Calculated properties

PBEsol gives Mn2Hf2CSi2 [I4/mmm, no. 139] (alternating spin-up and spin-down (001) planes) a volume per atom of 13.3 A^3/atom.
r2SCAN+D3(BJ) gives selenium dioxide [P212121, no. 19] a volume per atom of 14.3 A^3/atom. When SeO2 (P42/mbc) is measured, the volume is 14.75 Å³/atom (286 K, diffraction).
PBEsol predicts that Fe4CoNi15 [P4/mmm, no. 123] (-2% [110] uniaxial strain) has a volume per atom of 10.5 A^3/atom.
PBEsol predicts that Ti3Ga3Al2 [Pmmm, no. 47] has a volume per atom of 15.3 A^3/atom.
r2SCAN gives Cu5Zn4Ga [P4/mmm] a volume per atom of 12.6 A^3/atom.
PBEsol predicts that CdIn2SiO6 [R3] has a volume per atom of 11.2 A^3/atom.
PET-MAD-S 1.6 (machine-learned potential) gives Ga3AlN4 [P3m1] a volume per atom of 11.1 A^3/atom.
HSE06 gives KLaSiSe2S2 [P21, no. 4] a volume per atom of 28.6 A^3/atom.
BEEF-vdW predicts that Pb2Zn3S5 [R3m, no. 160] (under 3 GPa) has a volume per atom of 24.3 A^3/atom.
PET-OMat-S (machine-learned potential) predicts that yttrium diselenide [P4/nmm, no. 129] has a volume per atom of 23.0 A^3/atom.
optB88-vdW gives ReW3Se7Te [P3m1, no. 156] a volume per atom of 21.6 A^3/atom.
optPBE-vdW predicts that Ta2MnAu9 [P4/mmm, no. 123] has a volume per atom of 18.1 A^3/atom.
vdW-DF3-opt2 gives MgCd2ZnTe4 [Pmm2, no. 25] a volume per atom of 33.1 A^3/atom.
PBEsol gives Sr4Al5Sn [Amm2, no. 38] a volume per atom of 29.5 A^3/atom.
PET-MAD-S 1.6 (machine-learned potential) predicts that CaY2Au2AgIn3 [Ima2] has a volume per atom of 23.1 A^3/atom.
r2SCAN predicts that La4Rh4AlIn [C2/m, no. 12] has a volume per atom of 22.8 A^3/atom.
HISS predicts that UMn2Ge2 [I4/mmm, no. 139] ((001)-plane biaxial strain: +2.4%) (remark: doubtful) has a volume per atom of 20.5 A^3/atom. As measured, unstrained UMn2Ge2 (I4/mmm) has a volume of 17.12 Å³/atom (diffraction).
r2SCAN gives InAl4PSb4 [I-4, no. 82] (under 1.5 GPa) a volume per atom of 27.7 A^3/atom.
MACE-MPA-0 (machine-learned potential) predicts that BiNbO4 [Cmc21] (-0.75% biaxial strain in the (001) plane) has a volume per atom of 14.4 A^3/atom. Measurements on unstrained BiNbO4 (P-1) find a volume of 13.55 Å³/atom (diffraction).
HSE06 predicts that Hf3ZrPd4Ge4 [Pm] (+0.5% biaxial strain in the (001) plane) has a volume per atom of 17.0 A^3/atom.
r2SCAN gives Ca4N2Se [Cmcm, no. 63] a volume per atom of 19.8 A^3/atom.
SevenNet-0 (machine-learned potential) predicts that ordered Mg0.5Zn0.5O [R3m, no. 160] has a volume per atom of 12.4 A^3/atom.
PBEsol gives KBiNb2O6 [I-42m, no. 121] a volume per atom of 12.8 A^3/atom.
PET-OMAD-S (machine-learned potential) gives ordered Hf0.125Zr0.875Si [Cm, no. 8] a volume per atom of 17.2 A^3/atom.
MACE-MPA-0 (machine-learned potential) gives Ti4NbN4 [I4/m] a volume per atom of 10.8 A^3/atom.
vdW-DF2 gives Rh8Cu [I4/mmm, no. 139] a volume per atom of 15.2 A^3/atom.
SG4 gives Cs2TaOBr5 [I4mm, no. 107] (under 1.5 GPa) a volume per atom of 30.6 A^3/atom.
PBEsol predicts that Ag5PS4Cl2 [Amm2, no. 38] has a volume per atom of 20.5 A^3/atom. In experiments on it, the volume is 21.53 Å³/atom (diffraction).
r2SCAN gives LaY2O4 [Cmcm, no. 63] ((001)-plane biaxial strain: +1.5%) a volume per atom of 15.1 A^3/atom.
PBEsol predicts that RbZnCO3F [P-6m2, no. 187] has a volume per atom of 13.2 A^3/atom.
r2SCAN gives CaCu3Si2 [P6/mmm] a volume per atom of 15.0 A^3/atom.
PET-OMat-S (machine-learned potential) predicts that GaAl5As6 [Pmm2, no. 25] (under 2 GPa) has a volume per atom of 22.9 A^3/atom.